Ti3Au2In (#123) (at 16 GPa) was studied in LDA, where its calculated band gap equals 0.0 eV.

MoIr3 (#63) was studied in PBEsol+DMFT, where its largest lasting moment of a d shell in the paramagnet equals 0.078 μB, its largest instantaneous moment of a d shell equals 1.754 μB and its mass enhancement of the quasiparticles equals 1.033.

Zr5VC6 (#12) (-1.5% biaxial strain in the (001) plane) was studied in r2SCAN, where its longest distance from Zr to its first shell of neighbours equals 2.375 Å and its strain normal to the (001) plane equals 0.782 %.

Within PBEsol, Mn8Ge (#139) is found to have a density of states within about 0.2 eV of the Fermi level of 1.219 states/eV per atom, a shear modulus (Hill average) of 110.0 GPa, a Young's modulus (Hill average) of 290.9 GPa, an elastic constant C11 of 420.2 GPa, an elastic constant C12 of 162.2 GPa and an elastic constant C13 of 231.5 GPa.

Ti2PtCuAl2 (#187) was studied in HSE06, where its density of states within about 0.2 eV of the Fermi level equals 0.560 states/eV per atom.

CsCuF3 (#127) was studied in r2SCAN, where its largest spin moment on one atom equals 0.772 μB.

Within HSE06@PBE, Sr3SnHf2O9 (#123) (at 1.5 GPa) is found to have a calculated smallest direct gap of 5.151 eV.

SrFeSb2O6 (R3) (on the lattice of CaFeSb2O6) was studied in MACE-MPA-0 (machine-learned potential), where its bulk modulus equals 89 GPa.

HfSi (#194) was studied in RPA@r2SCAN, where its energy relative to the Pnma structure equals 685.1 meV/atom.

Within r2SCAN, BaPdAuGa (#160) (on the lattice of BaPdCuGa) is found to have a mean distance to the nearest neighbour of 2.782 Å and a mean distance from the Au site to its 6 nearest neighbours of 2.711 Å.

BaIrPtO6 (#149) (+1% biaxial strain in the (0001) plane, other dimensions held) was studied in PBEsol, where its density of states within about 0.2 eV of the Fermi level equals 0.718 states/eV per atom, its spin polarisation near the Fermi level equals 9.18 % and its largest spin moment on one atom equals 0.684 μB.

Within HSE06, Ag4Cu3Al (#139) (remark: doubtful: it includes the strain energy of another functional's geometry) is found to have a formation energy of 0.0 eV per atom.

As measured, unstrained P (black phosphorus, Cmce) has a band gap of 0.31 eV (300 K). P (R-3m) (+1.2% uniaxial strain along [0001]) was studied in PBE0, where its calculated band gap equals 4.4 eV.

Within r2SCAN, IrCuC4 (Cmmm) is found to have a formation energy of 2.1 eV per atom.

Within PBEsol+DMFT, FeIr6Cu (#123) (-3.6% uniaxial strain along [110]) is found to have a largest lasting moment of a d shell in the paramagnet of 1.151 μB, a largest instantaneous moment of a d shell of 2.128 μB and a mass enhancement of the quasiparticles of 1.308.

ScCu5 (#216) was studied in r2SCAN, where its volume equals 13 Å³ per atom.

Within r2SCAN, KRbCd2Rh2Cl12 (#5) is found to have a volume of 29 Å³ per atom.

Within rev-vdW-DF2, ScB3N4 (#8) is found to have a density of 3.064 g/cm³, a mean distance to the nearest neighbour of 1.526 Å, a lattice constant a of 6.100 Å, a lattice constant b of 2.621 Å, a lattice constant c of 9.046 Å and a β of the conventional cell of 90.28 °.

CaIn2GeCl6 (R3) was studied in HSE06, where its calculated smallest direct gap equals 4.390 eV.

Within r2SCAN, Mn3Co4Al (Cmmm) (Cmmm order with 33% unlike pairs) is found to have a magnetic moment of 1.5 μB per atom.

Within HSE06, In4SSe5 (#12) (remark: doubtful: it includes the strain energy of another functional's geometry) is found to have a formation energy of -0.5 eV per atom.

Within PBEsol, Co4CuAl3 (#99) is found to have a formation energy of -0.2 eV per atom.

Within rev-vdW-DF2, VSSe (#186) (remark: not the ground state; doubtful) is found to have a density of states within about 0.2 eV of the Fermi level of 0.831 states/eV per atom, a shear modulus (Hill average) of 30.43 GPa, a Young's modulus (Hill average) of 74.99 GPa, an elastic constant C11 of 155.9 GPa, an elastic constant C12 of 31.11 GPa and an elastic constant C13 of 14.70 GPa.

CsTlCu2I4 (#23) was studied in DD-RSH-CAM, where its calculated band gap equals 4.8 eV.

Within PET-OMAD-S (machine-learned potential), Ni3AgIn4 (#123) (P4/mmm order with 50% unlike pairs) is found to have an energy relative to the Im-3m order of -19.08 meV/atom.

Within MACE-MPA-0 (machine-learned potential), FeBSi (#12) is found to have a shear modulus (Hill average) of 81.40 GPa, a Young's modulus (Hill average) of 203.5 GPa, a Poisson's ratio (Hill average) of 0.250, a longitudinal speed of sound in a polycrystal of 6.762 km/s, a transverse speed of sound in a polycrystal of 3.906 km/s and an elastic Debye temperature of 602.7 K.

When HgSe (F-43m) at ambient pressure is measured, the band gap is 0.0 eV (zero-gap material). cinnabar-type HgSe (at 0.5 GPa) was studied in GW (G0W0 from PBE), where its calculated band gap equals 1.3 eV.

Ta7Ni (I4/mmm) was studied in LDA, where its calculated band gap equals 0.0 eV.

Measurements on unstrained LaCrO3 (orthorhombic, Pnma) find an optical gap of 3.4 eV (optical measurement). Within mBJ, LaCrO3 (#167) (-1.5% biaxial strain in the (10-10) plane) is found to have a calculated smallest direct gap of 3.052 eV.

In the lab, C22F14 (C2/m) shows a volume of 12.50 Å³/atom (diffraction). Within LDA, C22F14 (C2/m) is found to have a volume of 11 Å³ per atom.

When Cu2SnS3 (high-temperature cubic, F-43m) is measured, the longitudinal speed of sound is 4.95 km/s (polycrystal, ultrasonic). When Cu2SnS3 (phase not stated) is measured, the Debye temperature is 214 K. Within PBEsol, Cu2SnS3 (P-3m1) is found to have an elastic constant C33 of 140.1 GPa, an elastic constant C44 of 23.55 GPa, a Poisson's ratio (Hill average) of 0.379, a longitudinal speed of sound in a polycrystal of 4.741 km/s, a transverse speed of sound in a polycrystal of 2.091 km/s and an elastic Debye temperature of 276.9 K.

Zr4C2TeSe (#187) was studied in SevenNet-l3i5 (machine-learned potential), where its bulk modulus equals 153 GPa.